First-principles data

Q: What does TPSS give for CSi9 (I-4m2) (remark: doubtful)?
A: The electronic DOS in a window of about ±0.2 eV centered on the Fermi energy is 0.039 states/eV per atom.

Q: What does optB86b-vdW give for HfTiC2 (Cmmm)?
A: The electronic DOS in a window of about ±0.2 eV centered on the Fermi energy is 0.254 states/eV per atom.

Task: estimate the RPBE result for B2 ZrRu (Pm-3m).
Answer: electronic DOS in a window of about ±0.2 eV centered on the Fermi energy 0.304 states/eV per atom and avg. Fermi velocity vF 5.799 10⁵ m/s

Task: estimate the PBE result for PtNi₂ (#71).
Answer: electronic DOS in a window of about ±0.2 eV centered on the Fermi energy 1.422 states/eV per atom, avg. Fermi velocity vF 2.779 10⁵ m/s, spin polarization near the Fermi level -70.31 % and largest single-site spin moment (m_max) 0.742 Bohr magnetons

Q: What does r2SCAN give for TaWO4 (I-4m2)?
A: The electronic DOS in a window of about ±0.2 eV centered on the Fermi energy is 0.220 states/eV per atom.

Q: What does RPBE+D3 give for carborundum (SiC) (#187)?
A: The electronic DOS in a window of about ±0.2 eV centered on the Fermi energy is 0.283 states/eV per atom and the avg. Fermi velocity vF is 10.95 10⁵ m/s.

Task: estimate the PW91 result for ordered LaAg₂In₀.₅Ga₀.₅ (#166).
Answer: electronic DOS in a window of about ±0.2 eV centered on the Fermi energy 0.369 states/eV per atom

Task: estimate the PBEsol result for ZrMoN₂ (#164).
Answer: electronic DOS in a window of about ±0.2 eV centered on the Fermi energy 0.312 states/eV per atom

Q: What does PBE give for RuIrSi₄ (#166)?
A: The electronic DOS in a window of about ±0.2 eV centered on the Fermi energy is 0.404 states/eV per atom.

Task: estimate the LAK result for HfTaNb2N4 (P3m1).
Answer: electronic DOS in a window of about ±0.2 eV centered on the Fermi energy 0.241 states/eV per atom

Q: What does PBEsol give for V2W3C2N3 (Pm) (-1.5% biaxial strain in the (001) plane)?
A: The electronic DOS in a window of about ±0.2 eV centered on the Fermi energy is 0.181 states/eV per atom.

Q: What does PBEsol give for TiHf₂NbSi₄ (#47)?
A: The electronic DOS in a window of about ±0.2 eV centered on the Fermi energy is 0.513 states/eV per atom.

Q: What does PBEsol give for AlSn (#194) (keeping the GaSn lattice)?
A: The electronic DOS in a window of about ±0.2 eV centered on the Fermi energy is 0.484 states/eV per atom and the avg. Fermi velocity vF is 10.20 10⁵ m/s.

Q: What does optB88-vdW give for TaMoS₃Se (#156) (+1% equibiaxial strain in (0001), other strain components zero)?
A: The electronic DOS in a window of about ±0.2 eV centered on the Fermi energy is 0.451 states/eV per atom.

Q: What does GFN1-xTB (tight binding) give for NbPtS₄ (#10) (P = 1 GPa)?
A: The electronic DOS in a window of about ±0.2 eV centered on the Fermi energy is 0.878 states/eV per atom.

Q: What does PBE give for Pb₂HfRuO₆ (#87) (-2.4% isotropic strain within the (110) plane)?
A: The electronic DOS in a window of about ±0.2 eV centered on the Fermi energy is 0.285 states/eV per atom, the spin polarization near the Fermi level is -88.30 % and the largest single-site spin moment (m_max) is 1.400 Bohr magnetons.

Task: estimate the optB88-vdW result for In₂NP (#187) (remark: doubtful).
Answer: electronic DOS in a window of about ±0.2 eV centered on the Fermi energy 0.220 states/eV per atom

Q: What does revPBE+SOC give for Pd (Fm-3m) (-2% biaxial strain in the (001) plane)?
A: The electronic DOS in a window of about ±0.2 eV centered on the Fermi energy is 1.992 states/eV per atom and the avg. Fermi velocity vF is 2.960 10⁵ m/s.

Q: What does PBEsol give for Co₃PbC (#221)?
A: The electronic DOS in a window of about ±0.2 eV centered on the Fermi energy is 0.836 states/eV per atom, the spin polarization near the Fermi level is -10.51 % and the largest single-site spin moment (m_max) is 0.567 Bohr magnetons.

Q: What does PBEsol give for molybdenum monosulfide (MoS) (#194)?
A: The electronic DOS in a window of about ±0.2 eV centered on the Fermi energy is 0.927 states/eV per atom and the avg. Fermi velocity vF is 4.384 10⁵ m/s.

Task: estimate the revTPSS result for ZrNbO₄ (#166) (-2.25% uniaxial deformation along [11-20]).
Answer: electronic DOS in a window of about ±0.2 eV centered on the Fermi energy 0.910 states/eV per atom

Q: What does PBE+D3(BJ) give for MgAg₂ (#63) (P = 4 GPa)?
A: The electronic DOS in a window of about ±0.2 eV centered on the Fermi energy is 0.312 states/eV per atom.

Task: estimate the PBEsol result for Ti4CoAlN2 (P-6m2) (+1.5% uniaxial strain along [0001]).
Answer: electronic DOS in a window of about ±0.2 eV centered on the Fermi energy 0.742 states/eV per atom, E_strained − E_unstrained 2.337 meV atom⁻¹ and uniaxial normal stress (compression negative) 4.204 GPa

Q: What does revTPSS give for Co₂PtNi (#65)?
A: The electronic DOS in a window of about ±0.2 eV centered on the Fermi energy is 0.924 states/eV per atom, the avg. Fermi velocity vF is 3.566 10⁵ m/s, the spin polarization near the Fermi level is -65.81 % and the largest single-site spin moment (m_max) is 1.760 Bohr magnetons.

Q: What does PBE give for ordered Sn₀.₅Si₁.₅GeC (#6) (+0.8% isotropic strain within the (010) plane)?
A: The electronic DOS in a window of about ±0.2 eV centered on the Fermi energy is 0.057 states/eV per atom.

Task: estimate the AM05 result for NiAu (R-3m).
Answer: electronic DOS in a window of about ±0.2 eV centered on the Fermi energy 1.236 states/eV per atom, avg. Fermi velocity vF 2.907 10⁵ m/s, spin polarization near the Fermi level -61.55 % and largest single-site spin moment (m_max) 0.358 Bohr magnetons

Task: estimate the r2SCAN result for ordered InAs₀.₅Sb₀.₅ (#115).
Answer: electronic DOS in a window of about ±0.2 eV centered on the Fermi energy 0.397 states/eV per atom and avg. Fermi velocity vF 9.979 10⁵ m/s

Task: estimate the PBEsol result for CsCl-type ruthenium monosilicide (#221) (remark: doubtful).
Answer: electronic DOS in a window of about ±0.2 eV centered on the Fermi energy 0.126 states/eV per atom

Q: What does PBEsol give for ordered Hf₀.₅Zr₀.₅NbSi₂ (#47) (P = 6 GPa)?
A: The electronic DOS in a window of about ±0.2 eV centered on the Fermi energy is 0.495 states/eV per atom.

Task: estimate the PBE+D3 result for ordered InP₀.₅Sb₀.₅ (#156).
Answer: electronic DOS in a window of about ±0.2 eV centered on the Fermi energy 0.049 states/eV per atom

Task: estimate the SCAN result for CdSnO₂ (#129) (P = 4.5 GPa).
Answer: electronic DOS in a window of about ±0.2 eV centered on the Fermi energy 0.170 states/eV per atom

Q: What does rSCAN give for α-NaVO₂ (keeping the NaCrO₂ lattice)?
A: The electronic DOS in a window of about ±0.2 eV centered on the Fermi energy is 0.213 states/eV per atom, the avg. Fermi velocity vF is 0.996 10⁵ m/s, the spin polarization near the Fermi level is 100 % and the largest single-site spin moment (m_max) is 1.848 Bohr magnetons.
When unstrained NaVO2 (C2/m) is measured, the ordered moment is 0.98 μB (powder, for V).